Calculated properties

| compound | symmetry | observed | method | remark | volume [Å³ per atom] |
|---|---|---|---|---|---|
| Na2LiWO3F3 | No. 146 | - | LDA | - | 12 |
| orthorhombic MoB | - | MoB (I41/amd): volume = 10.23 Å³/atom (diffraction) | PET-OMat-S (machine-learned potential) | - | 10 |
| MoGe2O6 | No. 15 | - | r2SCAN | - | 13 |
| LaI3 | Cmcm | - | rVV10 | - | 39 |
| Nb4AlSiC2 | P-6m2 | - | MACE-MPA-0 (machine-learned potential) | - | 14 |
| Mg6Te5Se | No. 12 | - | HSE06 | - | 25 |
| NaLi3PtO4 | Cm | - | r²SCAN+rVV10 | - | 11 |
| SiTe2 | No. 15 | - | PET-OMat-S+D3(BJ) (machine-learned potential) | - | 33 |
| K2Na2HgAs2 | R-3m | - | r²SCAN+D3(BJ)-ATM | - | 33 |
| La8As5S3 | No. 166 | - | HSE06 | - | 28 |
| Ca4FeNi2C5 | No. 12 | - | PBEsol | not the ground state | 15 |
| Ta2NbCo2Mo4 | C2/m | - | PBEsol | - | 15 |
| NiO | P42/mmc | NiO (Fm-3m): volume = 9.08 Å³/atom (diffraction) | PBEsol | - | 10 |
| LiCu2Ag2Zn4 | Immm | - | PBEsol | - | 14 |
| Mg2ZnO3 | P2/m | - | SevenNet-l3i5+D3(BJ) (machine-learned potential) | - | 10 |
| Nb6C5N | P-31m | - | PBEsol | - | 11 |
| ScRuNiSi2 | No. 119 | - | SevenNet-0 (machine-learned potential) | - | 15 |
| ordered TaPtSi0.25Ge0.75 | No. 8 | - | MACE-MPA-0 (machine-learned potential) | - | 17 |
| InGa3Al2Te6 | No. 8 | - | SevenNet-l3i5+D3(BJ) (machine-learned potential) | - | 30 |
| Ac4Cd4AsP3O4 | No. 107 | - | SevenNet-0 (machine-learned potential) | - | 22 |
| VMoGe4 | No. 67 | - | PBEsol | - | 15 |
| Ti2Pd5 | No. 15 | - | PBEsol | - | 15 |
| Co3Pt4Ni2 | No. 12 | - | r2SCAN | - | 13 |
| Ba2Pt4InSn | No. 164 | - | SevenNet-0 (machine-learned potential) | - | 26 |
| CdZn2O3 | No. 69 | - | PBEsol | doubtful: it relaxed to a cell whose proportions differ from the given one's by over 8% | 11 |
| RuGeSi | No. 129 | - | r²SCAN+SOC | - | 15 |
| Sc6Se2Te3S | No. 5 | - | r2SCAN | - | 23 |
| KMg2Cd2As3 | No. 166 | - | HSE06 | - | 26 |
| Ti6Si2CF6 | No. 162 | - | rev-vdW-DF2 | - | 14 |
| MnNiSn | No. 216 | - | SevenNet-0 (machine-learned potential) | - | 17 |
| Co10Ni5Pt | No. 71 | - | r2SCAN | - | 11 |
| MgPtPdAl | F-43m | - | MACE-MPA-0 (machine-learned potential) | - | 15 |